Calculated properties

At the PBE level, orthorhombic InGaPAs (space group Pmm2, No. 25) (biaxially strained by +0.5% in the (100) plane) shows an energy relative to the unstrained cell of 0.447 meV/atom and a mean in-plane stress, positive in tension of 0.597 GPa. According to EAM (force field), TiTaMo2 (space group Imm2) (remark: without LO-TO splitting) has a highest zone-center phonon of 280 cm⁻¹. According to r2SCAN, rutile titania (space group P42/mnm, No. 136) has a volume of 10 Å³ per atom. Experimentally, TiO2 (P42/mnm) has a volume of 10.41 Å³/atom (diffraction). At the PBEsol level, cubic NbNiSi (space group F-43m, No. 216) (biaxially strained by -0.75% in the (111) plane) shows a volume of 15 Å³ per atom. According to WC, KBr (space group Pm-3m) has an electron effective mass of 0.32 electron masses. In the lab, KBr (Fm-3m) shows an electron mass of 0.7 m_e (polaron, cyclotron resonance). According to PBE, Ga3Al3As2PSb3 (space group P31m) (P31m order with 33% unlike pairs) has a density of 4.429 g/cm³, a mean distance to the nearest neighbour of 2.514 Å, a lattice constant a of 7.240 Å and a lattice constant c of 13.81 Å. At the SevenNet-l3i5+D3(BJ) (machine-learned potential) level, YAlN2 (space group P-6m2) shows a shear modulus (Hill average) of 46.00 GPa, a Young's modulus (Hill average) of 125.3 GPa, an elastic constant C11 of 196.6 GPa, an elastic constant C12 of 163.3 GPa, an elastic constant C13 of 98.11 GPa and an elastic constant C33 of 246.7 GPa. According to r2SCAN, hexagonal Cs4V2O7 (space group P63/mmc, No. 194) has a largest spin moment on one atom of 0.000 μB.